Simulation summary

| formula | symmetry | case | method | result | lab value |
|---|---|---|---|---|---|
| Sr₁₄O₃₀ | P1̄ | - | an optimally tuned hybrid with spin-orbit coupling | calculated bandgap energy 3.0 eV | - |
| LiNiMnF6 | P42nm | - | r2SCAN+U | formation energy from the elements -2.7 eV atom⁻¹ | - |
| Al₆CrGeO₁₄H₃ | P1 | - | r2SCAN+U | bulk modulus B0 220 GPa | - |
| Cs2MnCl5 | Pnma | - | r2SCAN+U | total magnetic moment per atom 0.0 Bohr magnetons per atom | - |
| MnHg₄Te₅ | I4̄ | - | r2SCAN+rVV10 | crystallographic density Dx 7.32 g/cm^3; formation energy with respect to competing phases 7 meV/atom; cohesive energy Ec 2.13 eV atom⁻¹ | - |
| B₃Se₄S | P2₁/c | - | r2SCAN+rVV10 | V/N 23 Å^3/atom | - |
| HgBiOBr₂ | C2/m | - | HSE06 | calculated bandgap energy 2.8 eV | - |
| Cl₂·H₂O | P2₁ | - | PBE+D3 | total magnetic moment per atom 0.0 Bohr magnetons per atom | - |
| Fe₄TiSc | F4̄3m | double counting: fixed, kelvin: 600 | PBEsol+DMFT at 600 K with a fixed double counting, paramagnetic | charge gap of the paramagnetic DMFT solution 0.0 eV; DMFT quasiparticle mass enhancement m*/mb 2.2; electronic specific heat coefficient γ per formula unit from dynamical mean-field theory 41.2 mJ/(mol K²); largest screened local moment along one axis from paramagnetic DMFT 0.9 Bohr magnetons; largest instantaneous local magnetic moment along one axis from DMFT 2.03 Bohr magnetons | - |
| FeCoBeSi | P4/nmm | - | PBE | total magnetic moment per atom 0.1 Bohr magnetons per atom | - |
| ordered Au₃Se₀.₅S₁.₅ | P2 | - | r2SCAN+D4 | crystallographic density Dx 9.05 g/cm^3 | - |
| Y-123 (Cu₃YBa₂O₇) | - | - | PBE | calculated bandgap energy 0.0 eV | - |
| ZnBeB₆ | R3̄m | - | PBE | crystallographic density Dx 3.19 g/cm^3; formation energy with respect to competing phases 321 meV/atom; cohesive energy Ec 4.97 eV atom⁻¹; density of states at the Fermi energy 0.27 per eV per atom | - |
| Au₆GdSi₂ | P4/mmm | - | PBE | bulk modulus B0 114 GPa | - |
| InBiPbTe₄ | P3m1 | - | r2SCAN+rVV10 | exfoliation energy (E_exf) 18.9 meV Å⁻² | - |
| NiCuF₅ | C2 | - | r2SCAN+U | maximum on-site magnetic moment 1.65 Bohr magnetons; μ0M 0.00 T | - |
| IrFeMn | I4mm | - | r2SCAN | maximum on-site magnetic moment 3.66 Bohr magnetons; μ0M 0.00 T; absolute DOS spin polarization at EF 0.0 %; ferromagnetic stabilization energy relative to the lowest competing magnetic order -39 meV per magnetic atom | - |
| ZnGeTeO₆ | P312 | - | r2SCAN | bulk modulus B0 154 GPa | - |
| Ag₃CsTe₂ | P3̄m1 | - | r2SCAN | V/N 30 Å^3/atom | - |
| RuTe₂ | P3̄m1 | - | r2SCAN+rVV10 | V/N 24 Å^3/atom | RuTe2 (Pnnm): volume = 22.66 Å³/atom (diffraction) |
| CaNb2O6 | Pbcn | - | HSE06 | calculated bandgap energy 5.5 eV | - |
| CsSrSb | P4/nmm | - | r2SCAN | crystallographic density Dx 3.91 g/cm^3; cohesive energy Ec 2.68 eV atom⁻¹ | - |
| Na2BaCdP2 | Pmc21 | - | r2SCAN+rVV10 | formation energy from the elements -0.7 eV atom⁻¹ | - |
| BaB₂O₃F₂ | P2₁ | - | r2SCAN | crystallographic density Dx 4.65 g/cm^3; formation energy with respect to competing phases -10 meV/atom; cohesive energy Ec 6.25 eV atom⁻¹ | - |
| MnCl | R-3m | transition: Néel | PBE force theorem, Monte Carlo | Néel temperature from the magnetic force theorem 406 K | - |
| Ni₂CdO₄ | I4₁/amd | - | r2SCAN+U+rVV10 | V/N 11 Å^3/atom | - |
| PbRbBr₃ | Pnma | - | r2SCAN+rVV10 | calculated lowest direct bandgap 3.27 eV | - |
| ZnGdAsO | P4/nmm | - | r2SCAN | calculated lowest direct bandgap 1.36 eV | - |
| CoAlF5 | Immm | - | r2SCAN+U | crystallographic density Dx 3.71 g/cm^3; formation energy with respect to competing phases 41 meV/atom | - |
| delta-Al₃Pd₂(011̄1) | P3̄m1 | - | r2SCAN | work function 4.4 eV | - |
| Cs4V2O7 | C2/m | - | r2SCAN | calculated bandgap energy 4.0 eV | - |
| Te₂Cl | C2/m | - | HSE06 | calculated bandgap energy 1.1 eV | - |